Computed values

Formula & Space group & Case & Functional & Remark & Volume [Å³ per atom] & expt. \\
\hline
wurtzite ZnO & P63mc & +1% uniaxial strain along [1-100] & r2SCAN+D3(BJ)-ATM & - & 11.8 & unstrained ZnO (P63mc): volume 11.90 Å³/atom (293 K, diffraction) \\
ordered Si₃.₅Ge₀.₅C₃ & R3m, No. 160 & - & GFN1-xTB (tight binding) & - & 13.0 & - \\
Li2TaNbO6 & R-3 & +1.5% uniaxial strain along [11-20] & PBE & - & 10.9 & - \\
ordered Ge₀.₂₅Si₀.₇₅O₂ & P3, No. 143 & - & SevenNet-l3i5 (machine-learned potential) & - & 16.7 & - \\
cubic perovskite SrNbO₃ & Pm3̄m, No. 221 & - & PBEsol & - & 13.0 & SrNbO3 (Pnma): volume 13.07 Å³/atom (diffraction) \\
HgCd₃S₃Se & P3m1, No. 156 & - & r²SCAN & - & 26.5 & - \\
PdCo₃Si₈ & R3̄m, No. 166 & external pressure of 7.5 GPa & PBE & - & 13.0 & - \\
Mn₃Ga & Pm3̄n, No. 223 & - & PET-OMat-S (machine-learned potential) & - & 11.6 & - \\
Sb₂Se₂Te & R3̄m, No. 166 & under biaxial strain of +2% in the (0001) plane & PBE+D3 & - & 30.0 & unstrained Sb2Se2Te (R3m): volume 28.79 Å³/atom (diffraction) \\
Pd & - & - & PET-OMAD-S (machine-learned potential) & - & 14.5 & volume 14.75 Å³/atom (diffraction) \\
NiAg₂ & Immm, No. 71 & - & PBEsol & - & 14.5 & - \\
ZnBe2N2 & P-3m1 & - & PET-MAD-S 1.6 (machine-learned potential) & - & 7.7 & - \\
Zn4SeS3 & P-43m & at 5 GPa & PBEsol & - & 18.9 & - \\
LaCeH₆ & R3̄m, No. 166 & under biaxial strain of +1.5% in the (112̄0) plane & MACE-MPA-0 (machine-learned potential) & - & 10.6 & - \\
Cd2MgS2Se & P3m1 & - & SevenNet-l3i5 (machine-learned potential) & - & 26.4 & - \\
InAl₅As₆ & Pmm2, No. 25 & - & PET-MAD-S 1.6 (machine-learned potential) & - & 23.7 & - \\
RbScO2 & P63/mmc & - & PBE & - & 15.0 & volume 14.63 Å³/atom (diffraction) \\
PtNi₂ & Cmcm, No. 63 & - & LDA & - & 11.8 & - \\
PbCrO₃ & Pm3̄m, No. 221 & - & PET-OMat-S (machine-learned potential) & not the ground state & 11.9 & - \\
NiCuSe₂S₂ & P2/m, No. 10 & ε_[001] = +1.5%, uniaxial & PBE & - & 17.8 & - \\
CdPbSSe & R3m, No. 160 & - & PBE & - & 25.2 & - \\
Cs3AlF6 & Fm-3m & - & SevenNet-l3i5+D3(BJ) (machine-learned potential) & - & 20.4 & volume 20.26 Å³/atom (diffraction) \\
SrPbS₂ & R3̄m, No. 166 & - & PBEsol & - & 26.4 & - \\
GaAlO3 & R-3 & -1.5% biaxial strain in the (0001) plane & PBE & - & 9.2 & - \\
Ta₆NbC₇ & R3̄m, No. 166 & - & r²SCAN & - & 11.2 & - \\
zinc blende FeN & - & external pressure of 3 GPa & LDA & doubtful & 8.8 & FeN (F-43m) at ambient pressure: volume 9.99 Å³/atom (diffraction) \\
trigonal K₃NaCr₂O₈ & - & external pressure of 4.5 GPa & PBE & - & 14.8 & K3NaCr2O8 (P-3m1) at ambient pressure: volume 15.96 Å³/atom (diffraction) \\
cubic SrF₂ & - & under biaxial strain of +1% in the (110) plane & r²SCAN & - & 16.4 & unstrained SrF2 (Fm-3m): volume 16.26 Å³/atom (diffraction) \\
InGaAl2Sb4 & P-42m & - & PBE & - & 31.6 & - \\
W₂Mo₂S₃Se₅ & P3m1, No. 156 & external pressure of 4 GPa & PBE+D3(BJ) & - & 17.7 & - \\
SnCSi₂O₈ & C2, No. 5 & - & PBE & - & 12.7 & - \\
AuBi & P3m1, No. 156 & - & PET-OMAD-S (machine-learned potential) & - & 26.1 & - \\